- tetragonal IrPd [P4/mmm]: DFT (LDA) density of states within about 0.4 eV of the Fermi level 1.233 states/eV per atom, energy of mixing from Pd and Ir in the Fm-3m structure 173.9 meV/atom
- monoclinic WSeS [C2/m], two-dimensional structure, 3-layer: r2SCAN+D3(BJ) electron affinity 3.85 eV
- monoclinic Si$_3$GeO$_8$ [C2]: revPBE mean electron mass 0.66 electron masses
- rhombohedral WSTe [R3m], two-dimensional structure, 2-layer: DFT (LDA) (remark: doubtful) ionization potential 5.94 eV
- tetragonal MnFeNi [I4mm]: MACE-MPA-0 (machine-learned potential) (remark: without LO-TO splitting) top optical phonon 215 cm⁻¹
- tetragonal NaZnAs(100) slab [P4/nmm], slab thickness = 6.2 Å: DFT-PBEsol electron affinity 3.58 eV
- columbite-type SnO$_2$(001) slab, slab thickness = 10.5 Å: DFT-r2SCAN ionization potential 7.54 eV [experiment: SnO2 (P42/mnm): ionisation energy 7.9 eV (valence band maximum relative to vacuum)]
- MgZnO2 [P3m1], (11-20) surface, 4.9 Å film: HSE06@PBE computed smallest direct gap 3.983 eV [experiment: MgZnO2 (alloy, P63mc): band gap 4.5 eV (film)]
- ZrPtSi [Pnma], (010) surface, 5.9 Å film: DFT-HSE06 computed band gap 0.00 eV
- GaSnTe2 [P4/mmm], neutral Ga vacancy, 32-atom cell, from the pure elements: PET-OMAD-S (machine-learned potential) defect formation energy 0.62 eV
- ZrTiSn2S8 [C2/m], neutral Sn vacancy, 24-atom cell, from the pure elements: MACE-MPA-0 (machine-learned potential) defect formation energy 2.39 eV
- triclinic Fe$_4$Pt$_4$NiPd$_3$ [P1]: DFT-PBEsol density of states within about 0.4 eV of the Fermi level 0.908 states/eV per atom, spin polarisation near the Fermi level -48.71 %, largest spin moment on one atom 3.064 μB
- rhombohedral AgSnSe$_2$ [R$\bar{3}$m], neutral B interstitial defect, 28-site supercell, all Δμ = 0 relative to the elemental phases: SevenNet-l3i5 (machine-learned potential) defect formation energy 1.05 eV
- monoclinic Hf$_6$CN$_5$(100) slab [C2/m], slab thickness = 6.8 Å: DFT-r2SCAN (remark: doubtful) work function 2.06 eV
- orthorhombic TaNb$_3$N$_4$(100) slab [Imm2], slab thickness = 7.4 Å: DFT-PBE density of states within about 0.2 eV of the Fermi level 0.479 states/eV per atom
- C54 TiGe$_2$ [Fddd]: DFT-r2SCAN density of states within about 0.4 eV of the Fermi level 0.365 states/eV per atom
- spinel MgIn2O4 [Fd-3m]: DFT-PBEsol energy of formation -1.97 eV per atom
- monoclinic MnFe$_2$Co$_2$(001) slab [C2/m], slab thickness = 9.1 Å: DFT-PBE surface energy 2.50 J/m²
- trigonal CoAgAs$_2$(11$\bar{2}$0) slab [P$\bar{3}$m1], slab thickness = 3.8 Å: DFT (LDA) work function 4.78 eV
- SnO, Sb on the Sn site in a sheet, 25% Sb-doped: MS2 density of states within about 0.4 eV of the Fermi level 0.513 states/eV per atom
- tetragonal SnCuO$_2$ [P4mm]: r2SCAN+D3(BJ) energy of formation -0.90 eV per atom
- orthorhombic Si$_3$GeSn$_2$(100) slab [Imm2], 8.2 Å layer with hydrogen surface passivation: HSE06@PBE ionization potential 4.83 eV
- orthorhombic SiO$_2$ [Ima2], neutral Si-site vacancy, 36-atom host supercell: DFT-PBE net spin moment of the cell 3.999 μB
- trigonal Ag$_2$ZnSnO$_4$ [P$\bar{3}$m1]: DFT-PBE (remark: doubtful: the average over energy may be far from the value at the Fermi level itself, and can even change the other way) density of states within about 0.4 eV of the Fermi level 0.392 states/eV per atom